Computed values

Hg₂CdMgSe₄ (space group #121), +0.8% uniaxial strain parallel to [100] by PBE0 => atomic volume 28.5 Å³/atom
SnGe7C2 (space group I-4m2), +1% biaxial strain in the (100) plane by LDA => atomic volume 18.3 Å³/atom
rocksalt scandium antimonide (space group #225) by LDA => atomic volume 23.6 Å³/atom; vs observed: volume 25.14 Å³/atom (diffraction)
In₃SbSe₂ (space group #139), +1.6% uniaxial strain parallel to [110] by r2SCAN-L => atomic volume 26.7 Å³/atom
MoVGe₄ (space group #12) by r2SCAN => atomic volume 14.8 Å³/atom
Ni₃W (space group #194) by AM05 => atomic volume 11.5 Å³/atom
Sc2SrSnO6 (space group R3) by r2SCAN => atomic volume 12.9 Å³/atom
GaIrZr₄ (space group #97) by vdW-DF-C09 => atomic volume 19.5 Å³/atom